Computed values

Within HSE, the F(O)-La(Hf) associate in ferroelectric orthorhombic HfO2 is found to have a net spin moment (charge +1) of 1 μB, a net spin moment (charge 0) of 0 μB and a net spin moment (charge -2) of 0 μB.
Within r²SCAN+rVV10, a neutral Y vacancy in Y3ScSb2 [Ibam] (site 4a at 0 0 0.25, Y-rich) is found to have a formation energy of 0.6 eV.
orthorhombic SrSnO3 (101) [Imma] (outermost layer O, subsurface Sn2O2, from the bulk band edges) was studied in r²SCAN, where its ionization energy equals 6.0 eV. As measured, SrSnO3 (Pnma) has an ionisation energy of 7.923 eV (film, 11 nm, in situ UPS).
Within r²SCAN, tetragonal PuGa6 (100) [P4/nbm] (outermost layer a half layer of PuGa2, subsurface 2 Ga) is found to have a surface energy of 0.8 J/m2.
Within r²SCAN with HSE06 band edges, the point defect Ga(Ge) in trirutile Li2GeF6 (at the allowed chemical potentials that minimize its formation energy) (remark: further charges may be stable) is found to have a formation energy with Fermi level at valence band top (charge 0) of 0.52 eV and a formation energy with Fermi level at valence band top (charge -1) of 3.76 eV.
C on As's site in MgHgSn2As4 [I-4] was studied in DD-RSH-CAM, where its transition level above valence band (0/-1) equals 0.01 eV and its transition level below conduction band (0/-1) equals 0.49 eV.
The point defect v(O)[0] in M'-type YTaO4 (4g site at (0.27, 0.44, 0.99), under O-rich conditions) was studied in r²SCAN, where its formation energy equals 6.3 eV.
Within r²SCAN with HSE06 band edges, the point defect O(P) in monoclinic Zn2Ge2As3P [C2] is found to have a transition level above valence band (+1/0) of 0.29 eV, a transition level below conduction band (+1/0) of 1.06 eV, a transition level above valence band (0/-1) of 0.57 eV and a transition level below conduction band (0/-1) of 0.78 eV.
Within r²SCAN+rVV10, orthorhombic Cs2MoS4 (100) [Pnma] (outermost layer CsS, subsurface CsS2) is found to have a tensile surface stress averaged over directions of 0.2 N/m.
The point defect Li(Ag) in cubic Ag2O (chemical potential limit: equilibrium with host decomposition phases) was studied in r²SCAN with HSE06 band edges, where its formation energy with Fermi level in mid gap equals 0.47 eV.
Within HSE, monoclinic Ba3Zn6Si4TeO20 (110) [C2/m] (outermost layer O, subsurface Zn (out of ZnO) and O, from the bulk band edges) is found to have an ionization energy of 7.2 eV.
Li on Mg's site in BaMg5As4 [P-3m1] (site 1b at 0 0 0.5) was studied in HSE, where its transition level above valence band (0/-1) equals 0.01 eV and its transition level below conduction band (0/-1) equals 1.37 eV.
A dilute Sn solute in HfRhGa [P-62m] was studied in r²SCAN (remark: it replaces Ga), where its heat of solution at saturation equals -0.18 eV and its change of volume equals 5.8 Å³ per solute atom.
Within r²SCAN with HSE06 band edges, interstitial vanadium in orthorhombic BiVO4 (remark: further charges may be stable) is found to have a transition level above valence band (+5/+4) of 1.56 eV, a transition level below conduction band (+5/+4) of 2.17 eV, a transition level above valence band (+4/+3) of 2.05 eV, a transition level below conduction band (+4/+3) of 1.69 eV, a transition level above valence band (+3/+2) of 2.57 eV and a transition level below conduction band (+3/+2) of 1.16 eV.
The point defect v(O) in monoclinic RbHSO4 [Pc] (Wyckoff site 2a, (x, y, z) = (0.5, 0.19, 0.08), atomic chemical potentials minimizing the defect formation energy) was studied in r²SCAN with HSE06 band edges (remark: further charges may be stable), where its formation energy with Fermi level in mid gap equals 0.69 eV.
Within r²SCAN, a self-localized hole in monoclinic LaY7O12 [C2/c] is found to have a trapping energy of 0.56 eV, a level above valence band of 1.66 eV and a distortion energy of 1.10 eV.
Br on Se's site in chalcopyrite CuBSe2 [I-42d] was studied in r²SCAN with HSE06 band edges, where its unpaired electrons (charge +1) equals 0.00, its unpaired electrons (charge 0) equals 1 and its unpaired electrons (charge -1) equals 0.00.
The (10-10) surface of Mg2MoB6 [P6/mmm] (ending in MgB2 over MoB2) was studied in r²SCAN, where its surface energy equals 2.5 J/m2.
Within r²SCAN, Ta and Ti on each other's sites in TiTa3C4 [Pm-3m] (charge: 0) is found to have an energy to exchange two nearby atoms of 0.09 eV.
Co on Ga's site in Ga2TeS2 [Cc] (site 4a at 0 0.07 0) was studied in r²SCAN+rVV10 with HSE06 band edges, where its unpaired electrons (charge -1) equals 3 and its unpaired electrons (charge -2) equals 2.
cubic Au2MnAl (100) [Fm-3m] (outermost layer a half layer of MnAl, subsurface 2 Au) was studied in r²SCAN, where its work function equals 4.2 eV.
A substitutionally disordered alloy of ZrSe1.875S1.125 [P2_1/m] was studied in r²SCAN+rVV10, where its mixing energy equals 10.3 meV/atom, its interaction parameter equals 0.059 eV per shared site, its density equals 4.97 g/cm³ and its volume above Vegard's law equals 0.6 %.
Within DD-RSH-CAM, the point defect v(O) in hexagonal Ta6O13(TeO3)2 [P6_3/m] (Wyckoff position 12i (0.06, 0.63, 0.56)) (remark: further charges may be stable) is found to have a transition level above valence band (+2/0) of 3.04 eV and a transition level below conduction band (+2/0) of 2.24 eV.
Ru interstitial migration in zincblende BN (charge state +1, unpaired electrons: 1) was studied in RPA+ on r²SCAN's orbitals (remark: this method missed its lab check), where its migration barrier (in all three dimensions) equals 2.06 eV.